DFT results

Cu₂InGaO₄ (space group Imm2) by GW (G0W0@r²SCAN) → calculated maximum bandgap in the neighbourhood of the Fermi energy 1.881 eV, calculated energy of the lowest unoccupied state relative to the highest occupied state 1.881 eV
Hf₃PtS₈, neutral Pt antisite on the Hf site (Pt_{Hf}) (site 1 of 2) in a sheet, 36-atom simulation cell by HISS → calculated maximum bandgap in the neighbourhood of the Fermi energy 2.482 eV, calculated energy of the lowest unoccupied state relative to the highest occupied state 2.482 eV
CsAlC₂O₆ (space group R3̄) by revPBE0 → calculated maximum bandgap in the neighbourhood of the Fermi energy 7.344 eV, calculated energy of the lowest unoccupied state relative to the highest occupied state 7.344 eV
SrAl₂Te₄ (space group Cccm), Ge dopant on an Al site (Ge_{Al}), substitution level 1/8 by HSE → calculated maximum bandgap in the neighbourhood of the Fermi energy 0.888 eV, calculated energy of the lowest unoccupied state relative to the highest occupied state 0.000 eV
GaAl₂Sb₃ (space group P2) by HSE → calculated maximum bandgap in the neighbourhood of the Fermi energy 1.298 eV, calculated energy of the lowest unoccupied state relative to the highest occupied state 1.298 eV
CdGa2O4 (space group P-42m) by DSH → calculated maximum bandgap in the neighbourhood of the Fermi energy 4.652 eV, calculated energy of the lowest unoccupied state relative to the highest occupied state 4.652 eV; vs experiment: CdGa2O4 (Fd-3m): band gap = 3.5 eV (powder, diffuse reflectance)
skippenite (Bi₂Se₂Te) (space group R3̄m), Cl dopant on a Te site (Cl_{Te}), substitution level 1/7 by rVV10 → calculated maximum bandgap in the neighbourhood of the Fermi energy 0.393 eV, calculated energy of the lowest unoccupied state relative to the highest occupied state 0.000 eV; vs experiment: undoped Bi2Se2Te (alloy, R-3m): band gap = 0.25 eV (ARPES at 10-80 K)
aluminate sodalite Cd₄Al₆O₁₂Te by N12-SX → calculated maximum bandgap in the neighbourhood of the Fermi energy 4.044 eV, calculated energy of the lowest unoccupied state relative to the highest occupied state 4.044 eV
Mg2CdZnTe4 (space group Cm), As substituting for Te (next to 2 Cd, 1 Mg and 1 Zn), 1 in 16 by HSE → calculated maximum bandgap in the neighbourhood of the Fermi energy 2.051 eV, calculated energy of the lowest unoccupied state relative to the highest occupied state 0.000 eV
Si₅C₇ (space group Pm), Sn dopant on a Si site (Sn_{Si}) (site 5 of 5), substitution level 1/20 by GGA-PBEsol → calculated maximum bandgap in the neighbourhood of the Fermi energy 0.335 eV, calculated energy of the lowest unoccupied state relative to the highest occupied state 0.335 eV
As₂SSe₂ (space group R3̄m) by HSE06+D3(BJ) → calculated maximum bandgap in the neighbourhood of the Fermi energy 0.870 eV, calculated energy of the lowest unoccupied state relative to the highest occupied state 0.870 eV; vs experiment: As2SSe2 (amorphous): optical gap = 1.62 eV (298 K, glass; edge at 15% transmission, 0.178 cm thick (absorption about 8 cm-1), optical transmission)
ReSTe (space group F4̄3m), Rh dopant on a Re site (Rh_{Re}), substitution level 1/16 by M06-SX → calculated maximum bandgap in the neighbourhood of the Fermi energy 0.717 eV, calculated energy of the lowest unoccupied state relative to the highest occupied state 0.717 eV